First-principles data

ordered Cd0.5Zn0.5O [R3m], neutral O vacancy (V_O) (next to 1 Cd and 3 Zn), 28 atoms per supercell / GGA-PBEsol / calculated max. energy gap near E_F 0.984 eV / calculated energy of the lowest unoccupied state relative to the highest occupied state 0.984 eV
ordered AlSe0.5S0.5 [P-6m2], P-on-Se substitution (P_Se), 12.5% P doping / PBE+D3(BJ) / calculated max. energy gap near E_F 0.684 eV / calculated energy of the lowest unoccupied state relative to the highest occupied state 0.000 eV
Ge2Si5 [R-3m], Ga-on-Ge substitution (Ga_Ge) (next to 1 Ge and 3 Si), 8.33% Ga doping / GGA-PBE / calculated max. energy gap near E_F 0.294 eV / calculated energy of the lowest unoccupied state relative to the highest occupied state 0.000 eV
ZrSn3O8 [Immm], neutral O vacancy (site 3 of 3), 24-atom cell / GGA-PBEsol / calculated max. energy gap near E_F 1.095 eV / calculated energy of the lowest unoccupied state relative to the highest occupied state 1.095 eV
RbAsF6 (rubidium hexafluoroarsenate(V)) [R-3], neutral F vacancy (V_F), 24 atoms per supercell / HSE06@PBE / calculated max. energy gap near E_F 3.528 eV / calculated energy of the lowest unoccupied state relative to the highest occupied state 2.369 eV / total spin magnetic moment of the cell 1 μB / maximum atom-resolved spin moment 0.256 μB
ordered Si0.5Ge0.5 [Cm], In-on-Si substitution (In_Si) (site 3 of 5), substituted fraction x = 1/15 / AM05 / calculated max. energy gap near E_F 0.412 eV / calculated energy of the lowest unoccupied state relative to the highest occupied state 0.000 eV; vs expt.: Si0.5Ge0.5 (alloy, amorphous): optical gap 1.43 eV (film, hydrogenated a-Si,Ge:H, about 50 at.% Ge, magnetron sputtered, Tauc plot)
BrCdS2Sb [C2/m] / HSE06@PBE / calculated max. energy gap near E_F 2.320 eV / calculated energy of the lowest unoccupied state relative to the highest occupied state 2.320 eV
Bi2O5S [Aem2] / PBEsol+D3 / calculated max. energy gap near E_F 2.503 eV / calculated energy of the lowest unoccupied state relative to the highest occupied state 2.503 eV
Cd5S2Te8Zn5 [P1], Mg-on-Zn substitution (Mg_Zn) (site 1 of 5), substituted fraction x = 1/10 / HSE / calculated max. energy gap near E_F 1.254 eV / calculated energy of the lowest unoccupied state relative to the highest occupied state 1.254 eV
BN [P-6m2], neutral B interstitial, 36-atom cell / B3LYP / calculated max. energy gap near E_F 2.097 eV / calculated energy of the lowest unoccupied state relative to the highest occupied state 2.097 eV / total spin magnetic moment of the cell 1 μB / maximum atom-resolved spin moment 0.279 μB; vs expt.: undoped BN (P-6m2): optical gap 6.04 eV (deep-UV cryogenic micro-photoluminescence of the exciton)
B2NP [P-4m2], Si-on-N substitution (Si_N), substituted fraction x = 1/8 / PBE+D3(BJ) / calculated max. energy gap near E_F 0.480 eV / calculated energy of the lowest unoccupied state relative to the highest occupied state 0.000 eV
ordered Sc0.8Al0.2N [C2/m], neutral Sc vacancy (V_Sc) (site 1 of 2), 30 atoms per supercell / LDA / calculated max. energy gap near E_F 0.756 eV / calculated energy of the lowest unoccupied state relative to the highest occupied state 0.000 eV
Cd2MgO4Zn [P3m1], neutral Zn vacancy (V_Zn), 32 atoms per supercell / HSE / calculated max. energy gap near E_F 0.704 eV / calculated energy of the lowest unoccupied state relative to the highest occupied state 0.433 eV / total spin magnetic moment of the cell 2 μB / maximum atom-resolved spin moment 0.466 μB
K2MoO4 (potassium orthomolybdate) [Fd-3m] / PW91 / calculated max. energy gap near E_F 4.518 eV / calculated energy of the lowest unoccupied state relative to the highest occupied state 4.518 eV
KNaTaNbO6 [Pmmm] / GGA-PBE / calculated max. energy gap near E_F 1.843 eV / calculated energy of the lowest unoccupied state relative to the highest occupied state 1.843 eV
ordered Hf0.25Ti0.75O2 [Amm2], F-on-O substitution (F_O) (site 5 of 6), 12.5% F doping / GGA-PBE (remark: doubtful: it relaxed to a cell whose proportions differ from the given one's by over 8%) / calculated max. energy gap near E_F 2.967 eV / calculated energy of the lowest unoccupied state relative to the highest occupied state 0.000 eV
B2CS [R3m] / HSE / calculated max. energy gap near E_F 1.809 eV / calculated energy of the lowest unoccupied state relative to the highest occupied state 1.809 eV
InTe (indium(II) telluride) [P63/mmc], neutral O interstitial (O_i), 32 atoms per supercell / PBE+D3(BJ) / calculated max. energy gap near E_F 0.509 eV / calculated energy of the lowest unoccupied state relative to the highest occupied state 0.509 eV; vs expt.: InTe (P63/mmc): band gap 1.8 eV (film, 2 layers, scanning tunnelling spectroscopy)
ordered GaSe0.75S0.25, 2D sheet / HSE / calculated max. energy gap near E_F 3.066 eV / calculated energy of the lowest unoccupied state relative to the highest occupied state 3.066 eV
wurtzite MgTe [P63mc], neutral Mg vacancy, under -0.75% of biaxial strain in the (0001) plane, 36-atom cell / GGA-PBE / calculated max. energy gap near E_F 2.155 eV / calculated energy of the lowest unoccupied state relative to the highest occupied state 0.000 eV; vs expt.: undoped MgTe (β, wurtzite, P63mc): band gap 3.49 eV (direct)
GaO4ScZn [R3m], Pb-on-Sc substitution (Pb_Sc), substituted fraction x = 1/4 / WC / calculated max. energy gap near E_F 0.826 eV / calculated energy of the lowest unoccupied state relative to the highest occupied state 0.000 eV
GaSe (gallium monoselenide), Sn-on-Ga substitution (Sn_Ga) in a sheet, substituted fraction x = 1/18 / HSE06+D3(BJ) / calculated max. energy gap near E_F 1.926 eV / calculated energy of the lowest unoccupied state relative to the highest occupied state 0.365 eV / total spin magnetic moment of the cell 1 μB / maximum atom-resolved spin moment 0.161 μB
AlNa3P2 [C2/c], Si-on-P substitution (Si_P), substituted fraction x = 1/8 / PBEsol0 (remark: doubtful) / calculated max. energy gap near E_F 1.404 eV
Cd3SSeTe [P3m1], neutral S vacancy (V_S) (site 2 of 2), 36 atoms per supercell / GGA-PBE / calculated max. energy gap near E_F 0.533 eV / calculated energy of the lowest unoccupied state relative to the highest occupied state 0.533 eV